{"compound": "orthorhombic CaCl2", "space_group": "Pnnm", "method": "GGA-PBE", "shear modulus (Hill average) [GPa]": 12.11, "Young's modulus (Hill average) [GPa]": 30.80, "Poisson's ratio (Hill average)": 0.271, "longitudinal speed of sound in a polycrystal [km/s]": 4.266, "transverse speed of sound in a polycrystal [km/s]": 2.390}
{"compound": "nickeline (NiAs)", "space_group": "P63/mmc", "method": "DFT-LDA", "density of states within about 0.2 eV of the Fermi level [states/eV per atom]": 0.569}
{"compound": "rock-salt ScN", "space_group": "Fm-3m", "method": "WC", "density of states within about 0.2 eV of the Fermi level [states/eV per atom]": 0.029}
{"compound": "BN", "space_group": "P-6m2", "method": "rev-vdW-DF2", "lattice constant a [Å]": 2.512, "lattice constant c [Å]": 6.518, "density [g/cm³]": 2.313, "mean distance to the nearest neighbour [Å]": 1.450, "shortest distance from N to its first shell of neighbours [Å]": 1.450, "longest distance from N to its first shell of neighbours [Å]": 1.450, "observed": "a = 2.504, c = 6.661 Å (α, hexagonal); BN (zincblende, F-43m): density 3.45 g/cm³ (experimental, not X-ray)"}
{"compound": "PbFCl-type SrFCl", "method": "r²SCAN", "calculated band gap [eV]": 6.48}
{"compound": "TaN", "space_group": "P-62m", "method": "r²SCAN", "energy relative to the WC type structure [meV/atom]": -21.28}
{"compound": "TiSiC2", "space_group": "R3m", "system": "(0001)-plane biaxial strain: +2%", "method": "r²SCAN", "volume [Å³ per atom]": 12.1}
{"compound": "B2 NiGa", "space_group": "Pm-3m", "method": "GGA-PBEsol", "bulk modulus [GPa]": 177}
{"compound": "NaCl", "space_group": "Fm-3m", "system": "on the lattice of NaBr", "method": "HSE", "calculated band gap [eV]": 5.84, "observed": "unstrained NaCl (NaCl structure, Fm-3m): band gap 8.6 eV"}
{"compound": "ordered K2Te0.5Se0.5", "space_group": "P4/mmm", "method": "PBEsol+D3(BJ)", "energy of mixing from K2Te and K2Se in the Fm-3m structure [meV/atom]": 8.643}
{"compound": "zircon-type LuAsO4", "method": "GGA-PBEsol", "bulk modulus [GPa]": 147}
{"compound": "In2AlCu3O6", "space_group": "C2/m", "method": "GGA-PBEsol", "mean electron effective mass [electron masses]": 0.53}
{"compound": "B3As2Bi", "space_group": "P3m1", "method": "r²SCAN", "calculated smallest direct gap [eV]": 0.787}
{"compound": "NaN3", "space_group": "R-3m", "system": "initial structure: R-3m", "method": "PET-OMat-S (machine-learned potential)", "remark": "without LO-TO splitting", "highest zone-center phonon frequency [cm⁻¹]": 2235}
{"compound": "zinc-blende AlAs", "system": "(110)-plane biaxial strain: +0.75%", "method": "CHGNet 0.3.0 (machine-learned potential)", "energy relative to the unstrained cell [meV/atom]": 0.403, "mean in-plane stress, positive in tension [GPa]": 0.332}
{"compound": "SnF4", "space_group": "I4/mmm", "method": "PBE+D3(BJ)", "lattice constant a [Å]": 4.135, "lattice constant c [Å]": 8.104, "density [g/cm³]": 4.667, "mean distance to the nearest neighbour [Å]": 1.970, "observed": "a = 4.048, c = 7.93 Å (SnF4 type), density 4.78 g/cm³ (tetragonal)"}
{"compound": "rock-salt ZrN", "space_group": "Fm-3m", "system": "+2.4% biaxial strain in the (001) plane", "method": "GGA-PBE", "density of states within about 0.2 eV of the Fermi level [states/eV per atom]": 0.348, "mean Fermi velocity [10⁵ m/s]": 9.679, "Drude plasma energy (mean over directions) [eV]": 8.426, "Drude plasma energy (in the basal plane) [eV]": 8.301, "Drude plasma energy (along c) [eV]": 8.671, "resistivity times mean free path, ρλ (mean over directions) [10⁻¹⁶ Ω m²]": 6.963, "observed": "ZrN (Fm-3m): plasma energy 8.08 eV (film, Drude-Lorentz fit to a published dielectric function), plasma energy 7.35 eV (film, 295 K, Drude-Lorentz fit to published optical spectra), plasma energy 7.66 eV (film, 295 K, Drude-Lorentz fit to published optical spectra)"}
{"compound": "zinc-blende CdTe", "method": "r²SCAN", "mean electron effective mass [electron masses]": 0.09, "observed": "electron mass 0.11 m_e (298 K)"}
{"compound": "CaF2-type Al2Pt", "system": "under 4.5 GPa", "method": "DFT-LDA", "calculated band gap [eV]": 0.00, "observed": "Al2Pt (Fm-3m) at ambient pressure: band gap 0 eV (a metal, no gap)"}
{"compound": "ScAlGaN3", "space_group": "P3m1", "method": "PET-OMAD-S (machine-learned potential)", "shear modulus (Hill average) [GPa]": 141.2, "Young's modulus (Hill average) [GPa]": 350.4, "elastic constant C11 [GPa]": 453.8, "elastic constant C12 [GPa]": 130.7, "elastic constant C13 [GPa]": 91.61, "elastic constant C33 [GPa]": 490.2}
{"compound": "GaLiSe2", "space_group": "I-42d", "method": "GGA-PBEsol", "static dielectric constant": 8.7}
{"compound": "Mo3Nb", "space_group": "Fm-3m", "method": "GGA-PBEsol", "longitudinal speed of sound in a polycrystal [km/s]": 6.378, "transverse speed of sound in a polycrystal [km/s]": 3.350, "elastic Debye temperature [K]": 444.5}
{"compound": "AlSb", "space_group": "F-43m", "method": "DFT-LDA", "remark": "without LO-TO splitting", "highest zone-center phonon frequency [cm⁻¹]": 316, "observed": "highest zone-centre phonon 319 cm⁻¹ (infrared reststrahlen reflectivity)"}
{"compound": "ZnTeO4", "space_group": "P2/c", "method": "GGA-PBEsol", "shear modulus (Hill average) [GPa]": 61.56, "Young's modulus (Hill average) [GPa]": 161.2, "Poisson's ratio (Hill average)": 0.309, "longitudinal speed of sound in a polycrystal [km/s]": 5.928, "transverse speed of sound in a polycrystal [km/s]": 3.117}